DFT results

Q: What does r2SCAN+rVV10 give for the (001) V2TaTiO9I surface (space group P4/n, #85)?
A: The ionization energy is 7.17 eV.

Q: What does HSEsol give for La5K7H2O10 (space group C2/m, #12)?
A: The net moment is 0.00 μB/atom.

Q: What does r2SCAN+rVV10 give for ordered CdTe0.75Se0.25 (space group P-43m, #215)?
A: The volume is 33.0 Å³/atom.

Task: estimate the r2SCAN+rVV10 result for Pb4La2SnTe9 (space group C2/m).
Answer: shear modulus 13 GPa and Young's modulus 34 GPa

Task: estimate the DFT-PBEsol result for ordered Ba1.5Sr0.5Ge (space group P2_1/m, #11).
Answer: shear modulus 14 GPa and Young's modulus 36 GPa

Q: What does DFT (r2SCAN) give for Ga2ZnBa2N4 (space group P2_1/c, #14)?
A: The net moment is 0.00 μB/atom.

Q: What does DFT (r2SCAN) give for the (201) ordered In0.5Ga0.5N surface (space group P-4m2, #115) (remark: may be polar)?
A: The surface energy is 1.79 J/m2.

Task: estimate the r2SCAN+rVV10 result for W10Mo5Tc3SnBi (space group Amm2) (no spin).
Answer: density 14.69 g/cm³, cohesive energy 6.96 eV/atom and states at Fermi level 0.43 per eV per atom

Task: estimate the r2SCANh result for Pr4Sr3O9 (space group P-3m1, #164) (remark: 4f levels left out).
Answer: calculated least direct gap 5.16 eV

Task: estimate the DFT (r2SCAN) result for IrMnLiSb (space group F-43m, #216).
Answer: shear modulus 48 GPa and Young's modulus 129 GPa

Q: What does DFT (r2SCAN) give for the (130) surface of ThGeO (space group Pmmm)?
A: The adsorption energy of whole NH3 in r2SCAN is -1.02 eV.

Task: estimate the r2SCAN+rVV10 result for HgMgSeS (space group R3m, #160).
Answer: net moment 0.00 μB/atom

Task: estimate the DFT (r2SCAN) result for Zr3Ta2Ga3C (space group Cmcm).
Answer: energy of formation -0.57 eV/atom

Q: What does DFT (r2SCAN) give for RhTe2 (rhodium ditelluride) (space group Pa-3, #205)?
A: The energy of formation is -0.43 eV/atom.

Task: estimate the HSEsol result for In15CuTe8S16 (space group Cm, #8).
Answer: calculated band gap with spin-orbit coupling 0.67 eV, density 4.45 g/cm³ and energy above competing phases 86 meV/atom

Task: estimate the DFT (r2SCAN) result for the (100) Nb4Hf3Sr2Ba2O15 surface (space group P2_1/c, #14) (alternative slab cut).
Answer: surface energy 1.22 J/m2

Task: estimate the r2SCAN+rVV10 result for the (010) VTaO2F6 surface (space group Amm2, #38).
Answer: semilocal ionisation energy 10.13 eV and semilocal electron affinity 7.08 eV

Task: estimate the DFT (r2SCAN) result for B2 MgAg (space group Pm-3m).
Answer: net moment 0.00 μB/atom

Q: What does RPBE give for the (10-14) Fe7Mn2Si3 surface (space group P3m1, #156)?
A: The adsorption energy of N by RPBE is -1.11 eV.

Task: estimate the DFT (r2SCAN) result for the (100) surface of IrSiP (space group Pmn21).
Answer: surface energy 1.79 J/m2

Task: estimate the DFT (r2SCAN) result for OsMoV3Hf (space group R3m, #160).
Answer: density 11.21 g/cm³, energy above competing phases 94 meV/atom, cohesive energy 5.95 eV/atom and states at Fermi level 0.69 per eV per atom

Q: What does a hybrid's calculation of manganese's light (HSE06 ΔSCF on r2SCAN+U's structure, scaled to measurement) give for MgO (magnesium oxide)?
A: The energy of Mn²⁺'s emission is 1.64 eV.

Q: What does DFT (r2SCAN) give for monoclinic Cu2SiS3?
A: The bulk modulus is 89 GPa.

Q: What does DFT (r2SCAN) give for Hf2CaN3 (space group P-3m1, #164)?
A: The shear modulus is 157 GPa and the Young's modulus is 377 GPa.